{"compound": "orthorhombic Co₆Fe₃Al₂In", "space_group": "Immm", "system": "-0.75% [100] uniaxial strain", "method": "PBEsol", "longest distance from In to its first shell of neighbours [Å]": 2.889, "mean transverse strain [%]": 0.226}
{"compound": "hexagonal Cu₂InGaO₄", "space_group": "P6̄m2", "method": "DD-r2SCANH", "computed smallest direct gap [eV]": 3.387}
{"compound": "1T-ZrS2", "space_group": "P-3m1", "method": "r2SCAN+D3(BJ)", "shear modulus (Hill average) [GPa]": 26.15, "Young's modulus (Hill average) [GPa]": 63.92, "elastic constant C11 [GPa]": 143.7, "elastic constant C12 [GPa]": 28.43, "elastic constant C13 [GPa]": 8.63}
{"compound": "trigonal BaZn₂As₂", "space_group": "P3̄m1", "method": "PBEsol", "elastic constant C33 [GPa]": 114.7, "elastic constant C44 [GPa]": 20.11, "Poisson's ratio (Hill average)": 0.282, "longitudinal speed of sound in a polycrystal [km/s]": 4.067, "transverse speed of sound in a polycrystal [km/s]": 2.240, "elastic Debye temperature [K]": 259.9}
{"compound": "tetragonal ScTaPd₆", "space_group": "P4/mmm", "method": "PBEsol", "volume [Å³ per atom]": 15}
{"compound": "hexagonal Fe₂Ni₇", "space_group": "P6̄2m", "method": "r2SCAN", "volume [Å³ per atom]": 11}
{"compound": "rhombohedral CaIn₂PbCl₆", "space_group": "R3", "method": "r2SCAN", "formation energy [eV per atom]": -1.6}
{"compound": "hexagonal MnAl₂Sn", "space_group": "P6₃/mmc", "method": "MACE-MPA-0 (machine-learned potential)", "elastic constant C11 [GPa]": 77.20, "elastic constant C12 [GPa]": 128.1, "elastic constant C13 [GPa]": 8.91, "elastic constant C33 [GPa]": 145.0, "elastic constant C44 [GPa]": 34.36}
{"compound": "K2Se5", "space_group": "C2/m", "method": "r2SCAN", "volume [Å³ per atom]": 29}
{"compound": "monoclinic H₄NiO₂F₂", "space_group": "C2/m", "method": "rev-vdW-DF2", "net magnetic moment [μB per atom]": 0.2}
{"compound": "monoclinic Te", "space_group": "P2₁", "method": "WC", "remark": "doubtful: it includes the strain energy of another functional's geometry", "energy relative to the P41 structure [meV/atom]": 8.99}
{"compound": "tellurite (TeO₂)", "system": "8 GPa", "method": "HSE06+D3", "lattice constant a [Å]": 4.857, "lattice constant b [Å]": 5.603, "lattice constant c [Å]": 11.71, "density [g/cm³]": 6.652, "mean distance to the nearest neighbour [Å]": 1.911, "shortest distance from Te to its first shell of neighbours [Å]": 1.903, "experiment": "TeO2 (Pbca): a = 5.464, b = 5.607, c = 12.035 Å (diffraction, on the paper's own axes); TeO2 (orthorhombic, Pbca) at ambient pressure: density 5.91 g/cm³ (273 K)"}